{"formula": "AlBN₂", "sg": "No. 156", "xc": "PET-OMAD-S (machine-learned potential)", "lowest optical phonon at the zone centre (negative if imaginary) [cm⁻¹]": 295.9}
{"formula": "potassium calcium iodide", "sg": "No. 127", "xc": "HSE06@PBE", "calculated smallest direct gap [eV]": 4.538}
{"formula": "Ga₂La", "sg": "No. 191", "xc": "WC", "volume [Å³/atom]": 23, "experiment": "volume = 23.79 Å³/atom (diffraction)"}
{"formula": "TaIrO4", "sg": "Pmmm", "xc": "PET-OMat-S (machine-learned potential)", "lowest optical phonon at the zone centre (negative if imaginary) [cm⁻¹]": 37.74}
{"formula": "AuNiO2", "sg": "P63/mmc", "case": "+1.5% uniaxial strain along [1-100]", "xc": "DFT-PBEsol", "magnetic moment [μB/atom]": 0.2}
{"formula": "rock-salt VH", "sg": "Fm-3m", "xc": "DFT-r2SCAN", "formation energy [eV/atom]": -0.2}
{"formula": "lead chloride", "sg": "No. 225", "xc": "DFT-r2SCAN", "calculated smallest direct gap [eV]": 4.561, "experiment": "PbCl2 (Pnma): band gap = 4.86 eV (probably a direct gap, at an unstated temperature, from optical spectra, on microcrystals embedded in NaCl)"}
{"formula": "O₆PbSn₂Sr", "sg": "No. 123", "xc": "DFT-PBE", "calculated smallest direct gap [eV]": 2.369}
{"formula": "CuAu-ordered Ga2SbAs", "sg": "P-4m2", "case": "+0.75% biaxial strain in the (100) plane", "xc": "DFT-r2SCAN", "remark": "without LO-TO splitting", "highest zone-center phonon [cm-1]": 242}
{"formula": "PtAg", "sg": "P4/mmm", "xc": "DFT-r2SCAN", "remark": "doubtful: it includes the strain energy of another functional's geometry", "formation energy [eV/atom]": 0.0}
{"formula": "scandium niobate", "sg": "No. 115", "xc": "rSCAN", "remark": "doubtful: it includes the strain energy of another functional's geometry", "formation energy [eV/atom]": -3.3}
{"formula": "nickel oxide", "sg": "No. 131", "case": "-2% [100] uniaxial strain", "xc": "DFT-PBE", "volume [Å³/atom]": 10, "experiment": "unstrained NiO (Fm-3m): volume = 9.11 Å³/atom (diffraction)"}
{"formula": "NbZrV2Si4", "sg": "Pmm2", "case": "at 4 GPa", "xc": "DFT-PBEsol", "density of states within about 0.2 eV of the Fermi level [states/eV per atom]": 0.692}
{"formula": "cuprite-type silver oxide", "xc": "DFT-r2SCAN", "calculated smallest direct gap [eV]": 0.294, "experiment": "band gap = 1.4 eV (direct, approximate)"}
{"formula": "magnesite (magnesium carbonate)", "sg": "No. 167", "case": "under biaxial strain of +3% in the (0001) plane", "xc": "HSE06@PBE", "calculated smallest direct gap [eV]": 7.585}
{"formula": "Be₃CS", "sg": "No. 156", "case": "under biaxial strain of -2.4% in the (0001) plane", "xc": "PBE+D3(BJ)", "remark": "doubtful", "strain normal to the (0001) plane [%]": -0.775}